First-principles data

La2Se3 [R-3c] / PBEsol / computed band gap E<sub>g</sub>: 2.23 eV [observed: La2Se3 (I-43d): band gap 2.3 eV]
Ge1 Nb3 Si2 Zr3 [P-62m] / HSE06 / computed band gap E<sub>g</sub>: 0.00 eV
Cl1 Sb1 Se1 [R-3m], 2D slab, number of layers: 2 / TASK / computed band gap E<sub>g</sub>: 2.10 eV
Y5CN4 [R-3m], (11-20) surface, 6.9 Å film / PBEsol / computed band gap E<sub>g</sub>: 0.00 eV
Ag1 Sb1 Sn1 [F-43m], (110) facet, 7.1 Å thick film / HISS / computed band gap E<sub>g</sub>: 0.21 eV
dittmarite-type KH2NiPO5 / HSE06 / computed band gap E<sub>g</sub>: 5.21 eV
Mg3 Rh4 Ti1 [R-3m], (10-10) facet, 6.3 Å thick film / mBEEF / computed band gap E<sub>g</sub>: 0.00 eV
O6 Sn1 Ta2 [C2/m], (010) facet, 7.7 Å thick film / HISS / computed band gap E<sub>g</sub>: 4.06 eV
Cu2 Sn3, (0001) thin film, ca. 13 Å thick, outermost tin exchanged for aluminum / HSE06 / computed band gap E<sub>g</sub>: 0.00 eV
Ga1 La1 Rh1, (10-10) thin film, ca. 12 Å thick, in the ordered crystal's own setting / r2SCAN / computed band gap E<sub>g</sub>: 0.00 eV
ordered In<sub>0.5</sub>Ga<sub>0.5</sub>Se [P3m1], 2D slab, 1 monolayer / HSE06@PBE / computed band gap E<sub>g</sub>: 2.33 eV
Y2CoIr2Rh [C2/m] / LDA / computed band gap E<sub>g</sub>: 0.00 eV
Ga1 Hf2 Ni2, (101) thin film, film thickness ~12 Å, plane indexed on the ordered lattice, Co replacing the outermost Ni atoms / r2SCAN / computed band gap E<sub>g</sub>: 0.00 eV
Nb1 Pd3 Zn2 [P4/mmm] / HSEsol / computed band gap E<sub>g</sub>: 0.00 eV
Cu1 In1 Se4 Si1 [C2] / evGW@r2SCAN / computed band gap E<sub>g</sub>: 2.14 eV
Nb1 Sn2 [I4/mmm], (100) facet, 9.1 Å thick film / r2SCAN+SOC / computed band gap E<sub>g</sub>: 0.00 eV [observed: bulk Nb1 Sn2 (Fddd): band gap 0 eV (a metal, no gap)]